Simulation summary

| formula | symmetry | system | theory | remark | V/N [Å³/atom] | measured |
|---|---|---|---|---|---|---|
| Ba<sub>2</sub>SnTiO<sub>6</sub> | Fm-3m | - | PBEsol | - | 13 | - |
| Ga<sub>4</sub>Te<sub>2</sub>SeS | Pm | uniaxially strained by +2% along [010] | rev-vdW-DF2 | - | 27 | - |
| TiPdPb | F-43m | - | r2SCAN | - | 21 | - |
| sillimanite (Al<sub>2</sub>SiO<sub>5</sub>) | - | - | MACE-MPA-0 (machine-learned potential) | - | 11 | volume = 10.35 Å³/atom (diffraction) |
| SrGaSiH | P3m1 | ε<sub>biax</sub> = +2.4% in the (10-10) plane | rev-vdW-DF2 | - | 19 | unstrained SrGaSiH (P3m1): volume = 19.00 Å³/atom (diffraction) |
| Ti<sub>2</sub>Rh<sub>2</sub>Co<sub>2</sub>ZnAl | P-4m2 | P-4m2 ordering, 67% unlike pairs | SevenNet-l3i5 (machine-learned potential) | - | 13 | - |
| CdSnP<sub>2</sub> chalcopyrite | - | ε<sub>biax</sub> = +1.5% in the (001) plane | HSE06 | - | 26 | - |
| BiSbOTe<sub>2</sub> | Cmc2<sub>1</sub> | - | MACE-MPA-0+D3(BJ) (machine-learned potential) | - | 27 | - |
| FeIr<sub>6</sub>Cu | P4/mmm | uniaxially strained by -3.6% along [110] | SOGGA | doubtful | 13 | - |
| C10H16N2O3Te4 | C2/c | - | r2SCAN+D3(BJ) | - | 13 | - |
| O'3-NaNiO<sub>2</sub> | C2/m | ε<sub>biax</sub> = -1.5% in the (001) plane | MACE-MPA-0 (machine-learned potential) | - | 10 | unstrained NaNiO2 (C2/m): volume = 9.98 Å³/atom (diffraction) |
| TiMo<sub>2</sub>Al<sub>2</sub> | P4/mbm | ε<sub>biax</sub> = -1.2% in the (110) plane | PET-OMat-S (machine-learned potential) | - | 15 | - |